Simulation summary

* WRu3Si2 (P4/mmm): DFT (r2SCAN) V/N 13.1 Å3/atom
* Ni3Sn (Pmmn): DFT (r2SCAN) V/N 12.6 Å3/atom [experiment: Ni3Sn (Fm-3m): volume 13.37 Å³/atom (diffraction)]
* Ca3PtGa3Sn2 (P-62m): PET-MAD-S 1.6 (machine-learned potential) V/N 22.8 Å3/atom
* BaMn2Ge2 (I4/mmm): DFT (PBEsol) V/N 20.2 Å3/atom
* Hf10Ga6C (P-31m): DFT (PBEsol) V/N 18.0 Å3/atom
* CaIrGa3 (I4mm): PET-MAD-S 1.6 (machine-learned potential) V/N 19.4 Å3/atom
* Pt2CuAl3 (P4/mmm): DFT (PBEsol) V/N 13.9 Å3/atom
* Cd3ZnS3Te (P1): DFT (PBEsol) V/N 25.5 Å3/atom